First-principles data

Compound; Space group; Case; Functional; Volume [Å³/atom]; lab value
ordered InP0.5As0.5; P-6m2; -; PET-MAD-S 1.6 (machine-learned potential); 22.2; -
Cs3RhClF5; Cm; -; r²SCAN+SOC; 27.4; -
YInSTe; R-3m; -; rev-vdW-DF2; 29.7; -
CsRbBr2I4; R-3m; -; DFT-HSE06; 46.6; -
RuCoNi2Si8; R-3m; P = 6 GPa; DFT-r2SCAN; 12.9; -
Li4Ba2SrCaBi4; C2/m; -; SevenNet-0 (machine-learned potential); 30.6; -
In4C3; R-3m; +1.5% uniaxial deformation along [11-20]; DFT-r2SCAN; 17.1; -
Pb2SeS; P4/mmm; +0.75% biaxial strain in the (001) plane; DFT (LDA); 26.6; -
bcc Sr; -; biaxially strained by -1.5% in the (111) plane; optB88-vdW; 50.1; unstrained Sr (Fm-3m): volume = 56.32 Å³/atom (diffraction)
SnPb4Se5; R-3m; -1.2% uniaxial strain along [1-100]; DFT-PBEsol; 27.9; -
Ga6N2P3Sb; Pm; -; DFT (LDA); 17.7; -
WMoAuAl5; Pmm2; -; DFT-PBEsol; 15.0; -
In4Ga2P3As3; P-4m2; -; TPSSh; 25.4; -
Au2In2Sb; P-3m1; -; SevenNet-0 (machine-learned potential); 24.7; -
Pb4SrTe5; R-3m; biaxially strained by +1.6% in the (0001) plane; DFT-r2SCAN; 36.1; -
BaV2HfO6; P4/mmm; -; DFT-PBEsol; 11.2; -